Co₄W₂NbZrTa₄ in Amm2, No. 38, biaxially strained by +1.5% in the (001) plane / DFT-HSE06 / V/N 15 Å3/atom
GaAuPd₄P in P4/mmm, No. 123 / r2SCAN+D3(BJ) / V/N 15 Å3/atom
Sb₂Se₂Te in R3̄m, No. 166, -2% uniaxial strain parallel to [112̄0] / DFT (LDA) / V/N 27 Å3/atom; vs observed: unstrained Sb2Se2Te (R3m): volume = 28.79 Å³/atom (diffraction)
Al₄InP₃As₂ in Imm2, No. 44 / DFT-r2SCAN / V/N 22 Å3/atom
Zn₃Mg₃GeS₈ in C2/m, No. 12 / DFT (LDA) / V/N 17 Å3/atom
SnPb₄STe₄ in R3̄m, No. 166 / optB88-vdW / V/N 33 Å3/atom
Pb₅S₂Se₃ in I4/mmm, No. 139 / DFT-HSE06 / V/N 28 Å3/atom
AlLu₂CaO in P4/mmm, No. 123 / DFT-PBEsol / V/N 20 Å3/atom
CdGaSbTe in R3m / B3PW91 / V/N 32 Å3/atom
CaLaRu2Sn2 in P4mm, +1.5% biaxial strain in the (001) plane / DFT-r2SCAN / V/N 25 Å3/atom
HfZrRu2Bi2 in P-4m2 / PET-OMAD-S (machine-learned potential) / V/N 21 Å3/atom
InY₂N in P6₃/mmc, No. 194 / PET-OMat-S (machine-learned potential) / V/N 21 Å3/atom
KLi6AsO6 in R-3m / r2SCAN+rVV10 / V/N 9 Å3/atom
BiAg₃S₄ in I4̄2m, No. 121 / TM / V/N 25 Å3/atom
t-HfO₂, +4.5% uniaxial strain parallel to [001] / DFT-PBEsol / V/N 11 Å3/atom; vs observed: unstrained HfO2 (P21/c): volume = 11.53 Å³/atom (diffraction)
LaZnSi in P-6m2, +2% biaxial strain in the (0001) plane / DFT-HSE06 / V/N 23 Å3/atom
Pt₂SrBaGe₆ in Amm2, No. 38, -1% uniaxial strain parallel to [001] / DFT-PBEsol / V/N 21 Å3/atom
Au₃BaGe in I4mm, No. 107 / DFT-r2SCAN / V/N 23 Å3/atom
PdRb₂H₂ in I4/mmm, No. 139 / optB86b-vdW / V/N 23 Å3/atom
infinite-layer CuSrO₂ / HSEsol / V/N 13 Å3/atom
Au4Ge4BiSb3 in P3m1 / PET-OMat-S (machine-learned potential) (remark: doubtful: it relaxed to a cell whose proportions differ from the given one's by over 8%) / V/N 23 Å3/atom
Zn₃MgSe₄ in P3m1, No. 156 / DFT-PBEsol / V/N 23 Å3/atom
ZnCuNiSc in F4̄3m, No. 216 / DFT-r2SCAN / V/N 14 Å3/atom
LaPt4Al3 in R-3m, +1.5% biaxial strain in the (11-20) plane / DFT-HSE06 / V/N 18 Å3/atom